First-principles data

MnCu3Au12 (P4/mmm) by r2SCAN -> theoretical energy band gap 0.00 eV
Ba2CaPuO6 (#12) by HSE06 -> theoretical energy band gap 2.67 eV
C15H14BrN (#9) by HSE06 -> theoretical energy band gap 3.40 eV
Ca3Au3Sn (#12) by r2SCAN -> theoretical energy band gap 0.00 eV
lead(II) oxide (#62) by HSE06 -> theoretical energy band gap 2.55 eV; vs measured: PbO (tetragonal alpha-PbO, P4/nmm): band gap 1.9 eV (optical measurement)
Ra3NCl3 (#12) by r2SCAN+rVV10 -> theoretical energy band gap 1.23 eV
SrCa7Mn6Ti2O24 (#38) by HSE06 -> theoretical energy band gap 2.20 eV
Cu8AgAl4 (#25) by r2SCAN -> theoretical energy band gap 0.00 eV
CsKCrO4 (#11) by r2SCAN -> theoretical energy band gap 3.48 eV
RaUSi2O8 (#63) by HSE06 -> theoretical energy band gap 4.61 eV
NaLiTcO4 (#63) by HSE06 -> theoretical energy band gap 2.02 eV
SrPtRhO6 (#149) by HSE06 -> theoretical energy band gap 0.57 eV